First-principles data

C30H24Cl2N8O2 (space group P-1) was studied in r2SCAN+rVV10 shifted to the HSE06 gap, where its refractive index at long wavelengths equals 1.81, its electronic permittivity equals 3.27, its refractive index at 589 nm equals 1.87, its birefringence at long wavelengths equals 0.396, its birefringence at 589 nm equals 0.477 and its Abbe number equals 16.
monoclinic Sr$_{2}$In$_{3}$Sn$_{2}$ (space group C2/m, no. 12) was studied in r2SCAN, where its field gradient Vzz (Sr) equals 2.18 ×10²¹ V/m², its field gradient's asymmetry (Sr) equals 0.66, its quadrupole coupling size (Sr) equals 16.1 MHz, its highest NQR line (Sr) equals 2.58 MHz, its field gradient Vzz (Sn) equals -6.53 ×10²¹ V/m² and its field gradient's asymmetry (Sn) equals 0.80.
Within r2SCAN + spin-orbit coupling, Fe3Ni (space group P2/m) is found to have a magnetic anisotropy constant of 1.16 MJ/m³, a magnetic anisotropy energy of 0.083 meV per magnetic atom, a magnetic anisotropy field of 1.3 T, a magnetic hardness parameter of 0.52, a bound on the energy product of 1052 kJ/m³ and a spin magnetisation of 2.30 T.
Within r2SCAN, tetragonal ThRh$_{4}$B$_{4}$ (space group P4$_{2}$/nmc, no. 137) is found to have a reflectance (450 nm) of 47 %, a reflectance (550 nm) of 48 %, a reflectance (633 nm) of 48 % and a reflectance (650 nm) of 48 %.
Within HSE06, rhombohedral K$_{2}$Ta$_{4}$O$_{11}$ (space group R-3c, no. 167) is found to have a calculated least direct gap of 5.05 eV, a calculated band gap with spin-orbit coupling of 4.76 eV and a calculated least direct gap with spin-orbit coupling of 5.00 eV.
Within r2SCAN, monoclinic Sc$_{2}$Zr$_{4}$Sn$_{3}$N$_{3}$ (space group C2/c, no. 15) is found to have a states at the Fermi level per eV per atom of its element (Sc 3d) of 0.46, a states at the Fermi level per eV per atom of its element (Zr 4d) of 0.67, a states at the Fermi level per eV per atom of its element (Sn 5s) of 0.029, a states at the Fermi level per eV per atom of its element (Sn 5p) of 0.24 and a states at the Fermi level per eV per atom of its element (N 2p) of 0.066.
Within r2SCAN, rhombohedral LaMgPd$_{4}$Al$_{2}$ (space group R-3m, no. 166) is found to have an interband ε2 (3 eV) of 6.4 and an interband ε2 (5 eV) of 5.2.
monoclinic Mn$_{2}$AgAu$_{6}$ (space group C2/m, no. 12) was studied in r2SCAN, where its nearest neighbours (Au–Au) equals 2.79 Å, its nearest neighbours (Mn–Au) equals 2.81 Å and its nearest neighbours (Ag–Au) equals 2.84 Å.
Within r2SCAN+rVV10, La3SbAs2 (space group Immm) is found to have a plasma frequency of 0.67 eV, a rms Fermi velocity of 3.42 ×10⁵ m/s, a resistivity times mean free path of 395 ×10⁻¹⁶ Ω m², a lowest plasma frequency of 0.64 eV, a highest plasma frequency of 0.70 eV and a resistivity times mean free path along best axis of 367 ×10⁻¹⁶ Ω m².
orthorhombic NiSn (space group Pbam, no. 55) was studied in r2SCAN, where its states at Fermi level with spin-orbit coupling equals 0.34 per eV per atom.
Within r2SCAN+U+rVV10, tetragonal CsMnI$_{2}$Br (space group I4cm, no. 108) is found to have a distance to the next valence band of its spin of 0.06 eV.
V4O7F5 (space group P1) was studied in HSE06, where its calculated band gap equals 2.53 eV.
skutterudite LaRu$_{4}$As$_{12}$ was studied in r2SCAN (remark: metallic, and in good metals electrons carry most of the heat), where its bulk over shear modulus equals 1.66, its longitudinal sound speed equals 5.66 km/s, its transverse sound speed equals 3.27 km/s, its mean sound speed equals 3.63 km/s, its Debye temperature equals 410 K and its minimum lattice thermal conductivity equals 0.98 W/(m K). When it is measured, the Debye temperature is 355 K (polycrystal, calorimetric, relaxation calorimetry).
Within r2SCAN, orthorhombic DyNiGa$_{2}$ (space group Cmcm, no. 63) is found to have a nearest neighbours (Ni–Ga) of 2.47 Å and a nearest neighbours (Dy–Ni) of 2.84 Å.
Within r2SCAN+U, triclinic Bi$_{2}$ZnCrO$_{6}$ (space group P1, no. 1) is found to have an electrons per atom (filled shells, Bi 6s) of 1.8, a band centre from the valence band top (filled shells, Bi 6s) of -8.85 eV, an electrons per atom (filled shells, Bi 6p) of 1.4, a band centre from the valence band top (filled shells, Bi 6p) of -4.08 eV, an electrons per atom (filled shells, Zn 3d) of 9.9 and a band centre from the valence band top (filled shells, Zn 3d) of -5.22 eV.
Within r2SCAN+rVV10, BiN3S4Cl4 (space group P-1) is found to have an electrons per atom (filled shells, Bi 6s) of 2.0, a band centre from the valence band top (filled shells, Bi 6s) of -8.66 eV, an electrons per atom (filled shells, Bi 6p) of 1.5, a band centre from the valence band top (filled shells, Bi 6p) of -2.90 eV, an electrons per atom (filled shells, N 2p) of 3.7 and a band centre from the valence band top (filled shells, N 2p) of -3.96 eV.